First-principles data

formula, symmetry, case, method, remark, formation enthalpy [eV per atom], experiment
L12 AuPd₃, -, -, PET-OMat-S (machine-learned potential), -, -0.07, -
ZrGeO₄, No. 65, -, GGA-PBE, doubtful: it includes the strain energy of another functional's geometry, -2.41, -
Al₂Ga₂NAs₃, No. 8, -, GGA-PBE, -, -0.41, -
strontium hafnium niobium oxide (Sr₃HfNb₂O₉), No. 65, -, GGA-PBE, doubtful: it includes the strain energy of another functional's geometry, -3.00, -
Cs2PbGeCl6, Fm-3m, -, SevenNet-0+D3(BJ) (machine-learned potential), -, -1.60, -
Hf2TiNb3N6, P3m1, -, GGA-PBE, -, -1.34, -
YLaGeI₂, No. 160, -, LDA, doubtful: it includes the strain energy of another functional's geometry, -1.50, -
tantalum zirconium sulfide (TaZrS₄), No. 10, -, PET-OMat-S (machine-learned potential), doubtful: it includes the strain energy of another functional's geometry, -1.27, -
intermetallic Mg₃ScAg₄, No. 229, -, PET-MAD-S 1.6 (machine-learned potential), -, -0.20, -
FeTeSe, No. 31, -, LAK, doubtful: it includes the strain energy of another functional's geometry, 0.08, -
ordered PbS₀.₅Se₀.₅, No. 166, -, GGA-PBE, -, -0.56, -
HfGa2-type Al₂Ti, -, -, vdW-DF-cx, doubtful: it includes the strain energy of another functional's geometry, -0.43, -
AlScGaInO₆, No. 8, -, GGA-PBEsol, doubtful: it includes the strain energy of another functional's geometry, -2.43, -
TaHf₂S₂Se₄, No. 8, -, PBE+D3(BJ), -, -1.25, -
MgCdHgZnTe4, I-4, -, GGA-PBE, -, -0.49, -
MnP-type NiSi, No. 62, -, SevenNet-l3i5 (machine-learned potential), -, -0.52, formation enthalpy = -85.3 kJ/mol (298 K)
ordered InSe₀.₅S₀.₅, No. 160, "2D sheet, 1 layer", optB88-vdW, doubtful: it includes the strain energy of another functional's geometry, -0.51, -
ordered W₀.₂₅Mo₀.₇₅O₃, No. 38, "2D sheet, 1 layer", r²SCAN+rVV10, -, -2.09, -
ordered Hf₀.₂₅Zr₀.₇₅Mn₂, No. 156, -, GGA-PBEsol, -, -0.25, -
ordered In₀.₅Ga₀.₅Se, No. 164, -, MACE-MPA-0+D3(BJ) (machine-learned potential), -, -0.53, -
sodium silver gallium bromide (NaAgGa₂Br₈), No. 38, -, LDA, doubtful: it includes the strain energy of another functional's geometry, -1.09, -
indium bismuth phosphide (In₄BiP₃), No. 107, -, PET-MAD-S 1.6 (machine-learned potential), -, 0.07, -
B2 PdCu, Pm-3m, -, LDA, doubtful: it includes the strain energy of another functional's geometry, -0.10, "formation enthalpy = -25.3 kJ/mol, or -0.131 eV/atom"
In2AlP2Sb, I4mm, -, rev-vdW-DF2, doubtful: it includes the strain energy of another functional's geometry, -0.01, -